First-principles data

Within r2SCAN, tetragonal AgLiBaGeSe₄ (I4̄, No. 82) (+1% strain applied along the [001] axis) (remark: doubtful) is found to have a static dielectric constant of 10.2.

Within PBE, cubic Ir₃O₄ (Fd3̄m, No. 227) is found to have an average volume per atom of 12.4 Å³ per atom.

rhombohedral CdCaF₄ (R3̄m, No. 166) ((101̄0) biaxial strain, ε∥ = +2.25%, ε⊥ = 0) was studied in HSE06@PBE, where its calculated lowest direct band-gap energy E_dir equals 6.401 eV.

tetragonal TiZr₂HfS₈ (P4̄m2, No. 115) was studied in PBEsol (remark: doubtful: it includes the strain energy of another functional's geometry), where its E_f equals -1.28 eV per atom.

Within SCAN, SnGeO2 (Cmc21) (remark: doubtful: it includes the strain energy of another functional's geometry) is found to have an E_f of -1.17 eV per atom.

trigonal VWN₂ (P3m1, No. 156) was studied in r2SCAN, where its N(E) within ~0.2 eV of EF equals 0.626 states/eV per atom and its average Fermi velocity equals 2.560 10⁵ m/s.

orthorhombic NiPd₅Ge₃ (Amm2, No. 38) was studied in MACE-MPA-0 (machine-learned potential), where its compression modulus equals 149 GPa.

orthorhombic CuAgAs₂S₂ (Pmc2₁, No. 26) (+0.8% strain applied along the [100] axis) was studied in PBEsol, where its N(E) within ~0.4 eV of EF equals 0.122 states/eV per atom, its strain energy Es equals 0.203 meV atom⁻¹ and its uniaxial tensile stress (negative in compression) equals 0.380 GPa.

Within SCAN, PbFCl (P63/mmc) (remark: doubtful) is found to have a conduction-band effective mass of 0.42 m_e.

monoclinic Cu₃Au₃Li₄Ge₂ (Cm, No. 8) (+2.4% (010) biaxial strain) was studied in PBE, where its lattice parameter a equals 8.832 Å, its lattice parameter b equals 5.360 Å, its c-axis lattice parameter equals 9.370 Å, its density equals 7.639 g/cm^3, its average nearest-neighbor distance equals 2.671 Å and its smallest first-neighbour distance of germanium equals 2.503 Å.

A sheet of NbOBrI (under an in-plane biaxial strain of +1.5%) was studied in PBEsol, where its conduction-band effective mass equals 0.63 m_e.

Within LDA, hexagonal silicon carbide (P6₃/mmc, No. 194) is found to have an average volume per atom of 8.2 Å³ per atom. Measurements on SiC (27-layer polytype, R3m) find a volume of 10.34 Å³/atom (diffraction).

perovskite yttrium chromite (collinear AFM, moments changing sign from one (010) plane to the next) was studied in AM05, where its calculated lowest direct band-gap energy E_dir equals 0.964 eV.

Within PBEsol, AlVN2H (P-6m2) (+1% biaxial strain in the (0001) plane) is found to have a net magnetic moment μ of 0.14 Bohr magnetons per atom.

Bi2S3 (R-3m) was studied in PBEsol+D3, where its average volume per atom equals 24.5 Å³ per atom. When Bi2S3 (Pnma) is measured, the volume is 25.11 Å³/atom (diffraction).

Within PBEsol, trigonal Sn₂GeSeTe₂ (P3̄m1, No. 164) (+1.6% (0001) biaxial strain) is found to have a lattice parameter a of 4.322 Å, a c-axis lattice parameter of 10.35 Å, a density of 6.387 g/cm^3, an average nearest-neighbor distance of 2.987 Å, a smallest first-neighbour distance of germanium of 2.985 Å and a maximum first-shell bond length around germanium of 2.985 Å.

hexagonal magnesium bromide (P6₃/mmc, No. 194) was studied in PBEsol, where its density equals 3.283 g/cm^3, its average nearest-neighbor distance equals 2.582 Å, its lattice parameter a equals 4.596 Å, its c-axis lattice parameter equals 10.18 Å and its first-shell ⟨d⟩ at the Br site equals 2.610 Å. In the lab, MgBr2 (P-3m1) shows a density of 3.855 g/cm³ (calculated X-ray density).

half-Heusler PtTiGe (F4̄3m, No. 216) (-0.8% (001) biaxial strain) was studied in WC (remark: doubtful), where its conduction-band effective mass equals 0.51 m_e.

Within LDA, orthorhombic manganese(II) selenide (Pmc2₁, No. 26) is found to have a maximum first-shell bond length around selenium of 2.417 Å.

cubic GaW₃N (Pm3̄m, No. 221) (-3.6% strain applied along the [001] axis) was studied in PET-OMat-S (machine-learned potential), where its average volume per atom equals 13.7 Å³ per atom.

Within PBEsol, SSeI4 (Cmmm) is found to have a calculated lowest direct band-gap energy E_dir of 0.672 eV.

rock-salt lithium chloride was studied in GW (G0W0 from PBE), where its calculated E_gap equals 9.06 eV. In the lab, it shows a band gap of 9.4 eV.

Within PBE+U, orthorhombic Pd₇Gd₂P₄ (Pmn2₁, No. 31) is found to have a net magnetic moment μ of 1.10 Bohr magnetons per atom.

Within r2SCAN+D3(BJ), hexagonal zinc(II) selenide is found to have a C33 of 133.8 GPa, a C44 of 25.10 GPa, a Poisson's ratio (Hill) of 0.307, a polycrystalline longitudinal sound velocity of 4.491 km/s, a transverse acoustic velocity vT in polycrystalline form of 2.370 km/s and a Debye temperature ΘD from the average sound velocity of 280.5 K. In the lab, ZnSe (F-43m) shows a longitudinal speed of sound of 4.37 km/s and a transverse speed of sound of 2.46 km/s. In the lab, ZnSe (cubic, F-43m) shows a Debye temperature of 270 K (single crystal). In the lab, ZnSe (sphalerite, F-43m) shows a Poisson's ratio of 0.28 (CVD material).

Within SevenNet-0 (machine-learned potential), a sheet of tin(II) selenide (under an in-plane biaxial strain of +4.8%) is found to have a strain energy Es of 22.05 meV atom⁻¹ and a mean in-plane 2D stress (positive = tensile) of 1.359 N/m.

Within r2SCAN, Ta4Ru2N3 (C2/m) is found to have a smallest first-neighbour distance of ruthenium of 2.172 Å and a maximum first-shell bond length around ruthenium of 2.217 Å.

hexagonal In₃Ag₃Al₂ (P6̄m2, No. 187) was studied in PET-MAD-S 1.6 (machine-learned potential), where its C11 equals 50.62 GPa, its C12 equals 59.06 GPa, its C13 equals 53.02 GPa, its C33 equals 115.7 GPa and its C44 equals 8.48 GPa.

Within PBE, cubic titania (Fd3̄m, No. 227) is found to have an average volume per atom of 24.7 Å³ per atom. As measured, TiO2 (P42/mnm) has a volume of 10.41 Å³/atom (diffraction).

tetragonal BST50 (P4/mmm, No. 123) was studied in HSEsol, where its calculated E_gap equals 3.06 eV. In the lab, Ba0.5Sr0.5TiO3 (alloy, Pm-3m) shows an optical gap of 3.05 eV (film, spin-coated at 5500 rpm on Si, annealed at 850 C, Tauc plot from reflectance).

Within r2SCAN, SnGeSi2O8 (Imm2) is found to have an average volume per atom of 9.3 Å³ per atom.

orthorhombic Pb₃S₂Se (Immm, No. 71) was studied in PBEsol, where its lattice parameter a equals 4.218 Å, its lattice parameter b equals 5.978 Å, its c-axis lattice parameter equals 12.66 Å, its density equals 7.954 g/cm^3 and its average nearest-neighbor distance equals 2.955 Å.

Within CHGNet 0.3.0 (machine-learned potential), monoclinic Cu₄ClI₃ (Cm, No. 8) (at 0.5 GPa) is found to have an average volume per atom of 25.4 Å³ per atom.